First-principles data

Compound; Space group; Case; Method; Remark; Calculated energy band gap [eV]; observed
tetragonal CrPd2Rh; P4/mmm, tetragonal; -; DFT-r2SCAN; doubtful; 0.00; -
tetragonal La2TiZnAs2O2; P-4m2, tetragonal; uniaxial ε_[100] = +1.5%, ε_⊥ = 0; DFT-HSE06; -; 0.00; -
Pb2SeS; P4/mmm; +3% shear strain between [001] and [110]; r²SCAN+rVV10; -; 0.37; unstrained PbS0.5Se0.5 (alloy, Fm-3m): band gap = 0.33 eV (300 K)
Fe6PtNi; I4/mmm; -; DFT-PBEsol; -; 0.00; -
trigonal InGaWO6; P-31c, trigonal; uniaxial ε_[0001] = -1.5%, ε_⊥ = 0; DFT-PBEsol; -; 2.59; -
TiSi2O6; C2; -; GW (G0W0@PBEsol); -; 7.34; -
hexagonal Mn3Pb; P63/mmc, hexagonal; under an applied pressure of 2 GPa; DFT-HSE06; -; 0.00; -
monoclinic Ir2BiAsS2; P21, monoclinic; -; DFT-HSE06; -; 1.68; -
tetragonal NaCoC4O4; I-4m2, tetragonal; -; DD-PBE0; -; 6.11; -
tetragonal Ba2IrO4; P4/mmm, tetragonal; -; DFT-HSE06; -; 2.16; Ba2IrO4 (I4/mmm): band gap = 0.11 eV (film, 295 K, optical absorption edge)
cubic Pd7Ge; Fm-3m, cubic; +2.4% biaxial strain parallel to (001); rSCAN; -; 0.00; -
monoclinic ordered Ba0.5Sr0.5NiRh2In4; P2/m, monoclinic; -; DFT-PBEsol; -; 0.00; -